Computed values

formula, space group, case, functional, remark, result, measured
IrPdGeSi, Cmmm, -, DFT (PBEsol), -, volume 14.5 Å³ per atom, -
Li2O, Fm-3m, +2.4% biaxial strain in the (110) plane, r2SCAN+D3(BJ)-ATM, without LO-TO splitting, highest zone-center phonon 547 cm⁻¹, "unstrained Li2O (antifluorite, Fm-3m): highest zone-centre phonon 520 cm⁻¹ (powder, Raman spectroscopy)"
Mg4PdAg, P4/mmm, -, AM05, -, formation energy -0.33 eV per atom, -
AlTe (aluminium monotelluride), Fm3̄m, -, DFT (r2SCAN), -, volume 24.9 Å³ per atom, -
8H-carborundum, P6₃mc, at 4 GPa, HISS, -, calculated smallest direct gap 4.464 eV, "SiC (3C, F-43m) at ambient pressure: smallest direct gap 6.0 eV (298 K)"
Al₃In₄P₂Sb₅, R3m, -, DFT (PBEsol), -, lowest optical phonon at the zone centre (negative if imaginary) 22.93 cm⁻¹, -
ordered Ga₀.₆Al₀.₄P₀.₈Sb₀.₂, R3m, -, GFN1-xTB (tight binding), -, bulk modulus 67 GPa, -
W₂V₂O₁₁, R3̄m, -, r2SCAN+D3(BJ), -, formation energy -2.23 eV per atom, -
VWTa₂P₄, P6̄m2, -, SevenNet-l3i5 (machine-learned potential), -, volume 15.2 Å³ per atom, -
In5AsSb4, I-4m2, -, PET-MAD-S 1.6 (machine-learned potential), -, formation energy -0.25 eV per atom, -
Ca2Pt3Cu, R-3m, -, DFT (r2SCAN), -, lattice constant a 5.476 Å; lattice constant c 12.49 Å; density 11.20 g/cm³; mean distance to the nearest neighbour 2.755 Å; mean distance from Ca to its 16 nearest neighbours 3.173 Å, -
HfS₂ (hafnium(IV) sulfide), R3̄m, -, r2SCANh, -, calculated band gap 1.82 eV, "HfS2 (1T layered, P-3m1): band gap 2.0 eV"
TiTa3V2N6, R32, -, DFT (r2SCAN), -, resistivity from phonons at 300 K (in the basal plane) 59.54 μΩ cm; resistivity from phonons at 300 K (along c) 31.06 μΩ cm; electron-phonon coupling constant λ 0.300; electrons' mean free path at 300 K 4.846 nm, -
CuSrTeF, P4/nmm, +2.4% uniaxial strain along [100], r2SCANh, -, calculated smallest direct gap 2.307 eV, -
Al₅PtRu₄, P4/mmm, on the lattice of Co4PtAl5, MACE-MPA-0 (machine-learned potential), -, lowest optical phonon at the zone centre (negative if imaginary) 84.92 cm⁻¹, -
Zr3AgZn2, P4/mmm, -, DFT (LDA), doubtful: it relaxed to a cell whose proportions differ from the given one's by over 8%, density of states within about 0.2 eV of the Fermi level 0.919 states/eV per atom, -
ordered Sc₀.₅Al₀.₅N, P4/mmm, "+2.4% biaxial strain in the (001) plane, other dimensions held", SCAN, -, "energy relative to the unstrained cell 18.89 meV/atom; mean in-plane stress, positive in tension 11.90 GPa", -
WV₂, Fmmm, -, DFT (r2SCAN), -, calculated band gap 0.00 eV, -
Bi3SbS4Br4, P1, "+2.4% biaxial strain in the (100) plane, other dimensions held", HSE06+D3(BJ), -, lowest optical phonon at the zone centre (negative if imaginary) 35.44 cm⁻¹, -
MgTiPtIr, F-43m, -, r2SCAN+SOC, -, formation energy -0.82 eV per atom, -
ordered Ge₀.₇₅Si₀.₂₅O₂, Cmmm, -, DFT (r2SCAN), -, volume 8.9 Å³ per atom, -
Ta₂SrS₅O, Cm, +1% uniaxial strain along [001], DFT (r2SCAN), without LO-TO splitting, highest zone-center phonon 554 cm⁻¹, -
Be2GeSiP4, I-4, -, DFT (r2SCAN), -, electron effective mass 0.33 electron masses, -
La₄Se₃SF₄, Fmm2, -, DFT (PBEsol), -, hole mass (harmonic mean over directions) 0.514 m_e; shear modulus (Hill average) 43.12 GPa; Young's modulus (Hill average) 111.5 GPa; highest zone-centre vibration of the computed cell 348.5 cm⁻¹; energy of mixing from LaSF and LaSeF in the P-6m2 structure 4.639 meV/atom; Poisson's ratio (Hill average) 0.292, -
ordered AlP₀.₂₅As₀.₅Sb₀.₂₅, I4̄2m, +1% uniaxial strain along [100], DFT (PBEsol), -, volume 23.8 Å³ per atom, -
Al₃NiCoRu, P4mm, +2% biaxial strain in the (001) plane, DFT (r2SCAN), -, resistivity from phonons at 300 K (in the basal plane) 9.356 μΩ cm; resistivity from phonons at 300 K (along c) 9.797 μΩ cm; electron-phonon coupling constant λ 0.149; electrons' mean free path at 300 K 22.47 nm, -
tetragonal silver gallium disulfide, -, -4.5% biaxial strain in the (001) plane, DFT (r2SCAN), -, lowest optical phonon at the zone centre (negative if imaginary) 32.00 cm⁻¹; mean electronic relative permittivity 6.443; long-wavelength refractive index (mean over directions) 2.538, "unstrained AgGaS2 (chalcopyrite, I-42d): electronic permittivity 5.7, refractive index 2.4 (mid-infrared)"
Cr₂CSn, P6₃/mmc, -, hybrid DFT (HSE06), -, calculated band gap 0.00 eV, -
CsLiCdF6, P312, -, DFT (PBEsol), -, lowest optical phonon at the zone centre (negative if imaginary) 53.23 cm⁻¹, -
ordered In₀.₅Ga₀.₁₂₅Al₀.₃₇₅Sb, P4̄m2, -, DFT (PBEsol), -, lowest optical phonon at the zone centre (negative if imaginary) 27.61 cm⁻¹; mean lattice thermal conductivity at 300 K 10.58 W/(m K); lattice thermal conductivity across the c axis at 300 K 11.84 W/(m K); lattice thermal conductivity along the c axis at 300 K 8.059 W/(m K); mean lattice thermal conductivity at 300 K with a single isotope of each element 10.65 W/(m K), -
HfSb₂ (hafnium diantimonide), P4/nmm, +2.25% shear strain between [110] and [001], DFT (PBEsol), -, density of states within about 0.2 eV of the Fermi level 0.367 states/eV per atom; energy relative to the unstrained cell 1.075 meV/atom; shear stress 0.631 GPa, -
CuCsSe, Cmcm, -, DFT (PBEsol), without LO-TO splitting, highest zone-center phonon 332 cm⁻¹, -